Simulation summary

When Co₅Ni (P2/m) (under biaxial strain of -0.75% in the (001) plane) is calculated with PBEsol, the cell length a is 4.220 Å, the b-axis lattice constant is 2.424 Å, the unit-cell parameter c is 6.019 Å, the crystallographic density D_x is 9.531 g/cm³, the average nearest-neighbor distance ⟨d_NN⟩ is 2.424 Å and the shortest Co–X distance (X in the first shell) is 2.424 Å.

We ran PBE on Pb₂HfZrO₆ (P4/mmm) (remark: doubtful) and found that its m_e* is 0.26 m_0.

We ran PBEsol on an ultrathin sheet of Hf₃S₅Te (+1.5% in-plane biaxial strain) and found that its VBM depth below vacuum is 6.0 eV.

When YbPd₂Pb₂ (I4/mmm) is calculated with PBEsol, the E_form is -0.4 eV atom⁻¹.

We ran rev-vdW-DF2 on PbSnCSe (P3m1) and found that its E_form is 0.5 eV atom⁻¹.

We ran HSE06@PBE on GaAlAs₂ (Cc) and found that its calculated energy band gap is 1.7 eV.

When MgSn3O4 (Cm) is calculated with PBE+D3(BJ), the mean atomic volume is 16 Å^3/atom.

When CdZn₃S₂Te₂ (Cmm2) (under uniaxial strain of +1.5% in the [001] direction) is calculated with PBE, the directional harmonic mean hole mass ⟨1/m_h*⟩⁻¹ is 0.202 m_0, the energy relative to the unstrained structure is 0.706 meV per atom and the longitudinal stress in uniaxial tension (+) or compression (−) is 0.596 GPa.

When arsenic pentachloride (P2₁/c) is calculated with PBE+D3(BJ), the m_e* is 1.13 m_0.

When LuAuGe (P6₃mc) (under uniaxial strain of +1% in the [0001] direction) is calculated with optB88-vdW, the calculated energy band gap is 0.0 eV.

We ran SevenNet-0 (machine-learned potential) on LaYTi₂O₆ (P4/mmm) and found that its E_form is -3.1 eV atom⁻¹.

We ran WC on CoFe (Pm-3m) and found that its net magnetization is 2.2 Bohr magnetons per atom. In experiments on CoFe (Pm-3m), the saturation moment per atom is 2.5 μB (0 K).

When 27R-silicon carbide (+2.4% biaxial strain in (0001), no Poisson relaxation) is calculated with GFN1-xTB (tight binding), the directional harmonic mean hole mass ⟨1/m_h*⟩⁻¹ is 0.748 m_0. Measurements on SiC (6H, P63mc) find a hole mass of 1 m_e (p-type, Hall measurements).

When stannite-type Cu₂HgGeS₄ (under biaxial strain of +2.25% in the (001) plane) is calculated with PBEsol, the calculated energy band gap is 0.0 eV. When unstrained Cu2HgGeS4 (high-temperature orthorhombic, Pmn21) is measured, the band gap is 1.6 eV.

We ran r2SCAN+D3(BJ) on BaLuO2I (Cmcm) (remark: doubtful) and found that its directional harmonic mean hole mass ⟨1/m_h*⟩⁻¹ is 1.544 m_0.

When vacancy-ordered double perovskite cesium hexachlorostannate is calculated with r2SCAN, the calculated energy band gap is 3.2 eV. Experiment gives Cs2SnCl6 (Fm-3m) an optical gap of 4.39 eV (powder, UV-vis absorption edge).

We ran PBE on germanium dioxide (C2/m) and found that its Hill-averaged shear modulus G_H is 60.51 GPa and its polycrystalline Young's modulus (Hill) is 161.9 GPa. In experiments on GeO2 (amorphous), the shear modulus is 18.7 GPa (glass, listed for glass transition range). In experiments on GeO2 (amorphous, vitreous), the Young's modulus is 43.3 GPa (298 K).

We ran PBE+D3 on alpha-Ga₄GeO₈ (under biaxial strain of -2% in the (010) plane) and found that its directional harmonic mean hole mass ⟨1/m_h*⟩⁻¹ is 3.158 m_0.

We ran vdW-DF-cx on HfTa2C2Si (P-3m1) (at 10 GPa) and found that its calculated energy band gap is 0.0 eV.

When trigonal tellurium (P3₂21) is calculated with PBEsol+D3, the mean atomic volume is 31 Å^3/atom. Measurements on it find a volume of 33.94 Å³/atom (diffraction).

When an ultrathin sheet of GeBiSbTe₄ (+1% in-plane biaxial strain) is calculated with HSE06@PBE (remark: doubtful: the k-points may have missed a band edge, or a crossing of bands), the VBM depth below vacuum is 5.5 eV.

We ran LDA on SnSi3O8 (C2) (remark: doubtful: it includes the strain energy of another functional's geometry) and found that its E_form is -2.6 eV atom⁻¹.

We ran GW (G0W0 from PBE) on magnesium germanium nitride (R3̄m) (under biaxial strain of +2% in the (0001) plane) and found that its calculated minimum direct energy gap is 3.620 eV. Experimentally, MgGeN2 (Pna21) has a band gap of 4.28 eV (film, optical transmittance).

When Fe₂Pt₂Ni₃ (I4/mmm) is calculated with AM05, the net magnetization is 0.9 Bohr magnetons per atom.